Calculated properties

When MoBr6 in #148 is calculated with DFT (LDA), the lowest ω_opt(Γ) (< 0 if imaginary) is 53.16 1/cm.
When Ti2MnB2 in #65 is calculated with DFT-HSE06, the calculated band-gap energy is 0.00 eV.
When Cu3Co in Pmmm is calculated with DFT-r2SCAN, the ΔH_f is 0.12 eV atom⁻¹.
When SrMgInZn in #160 (keeping the SrMgAgZn lattice) is calculated with DFT-r2SCAN, the mean density of states in a window of roughly ±0.2 eV centred on E_F is 0.559 states/eV per atom, the average v_F is 5.099 10⁵ m/s, the Drude ħω_p (rms average over x, y and z) is 4.325 eV, the in-plane Drude plasma frequency is 4.578 eV, the c-axis unscreened plasma energy is 3.768 eV and the product of resistivity and electron mean free path, averaged over directions is 16.93 10⁻¹⁶ Ω m².
When Na3TaSe3S in #8 is calculated with DFT-r2SCAN, the mean nearest-neighbour (NN) separation for sulfur is 2.271 Å and the mean nearest-neighbour (NN) separation for selenium is 2.401 Å.
When Ti6BAs2 in #189 is calculated with DFT-HSE06, the lowest ω_opt(Γ) (< 0 if imaginary) is 175.8 1/cm.
We ran DFT (LDA) on PoSe2 in #12 (remark: doubtful: it relaxed to a cell whose proportions differ from the given one's by over 8%) and found that its Hill-averaged shear modulus G_H is 24.63 GPa, its Young's modulus E in the Hill approximation is 62.64 GPa and its Poisson's ratio (Hill) is 0.272.
When BaMn2Bi2 in #139 (at a pressure of 0.5 GPa) is calculated with DFT-r2SCAN, the a-axis lattice constant is 4.492 Å, the length of lattice vector c is 14.68 Å, the crystal density is 7.461 g/cm³, the mean distance to the closest neighbouring atom is 3.010 Å, the shortest Mn nearest-neighbour distance is 2.831 Å and the longest Mn bond length in the first coordination shell is 3.176 Å. In experiments on BaMn2Bi2 (ThCr2Si2-type tetragonal, I4/mmm) at ambient pressure, a = 4.49, c = 14.687 Å (300 K, powder XRD).
When V2InN in #194 (keeping the Ti2InN lattice) is calculated with DFT-PBEsol, the room-temperature resistivity is 54.1 uOhm cm.
When calcite calcium carbonate (ε_biax = +0.75% in the (10-10) plane) is calculated with DFT-r2SCAN, the calculated lowest direct band-gap energy E_dir is 5.807 eV.
When B20 PtAl in P213 (+0.75% shear strain between [110] and [001]) is calculated with DFT-PBEsol, the lowest ω_opt(Γ) (< 0 if imaginary) is 98.57 1/cm.
We ran rVV10 on ZrTeHBr in #160 and found that its mean atomic volume is 21.6 Å^3/atom.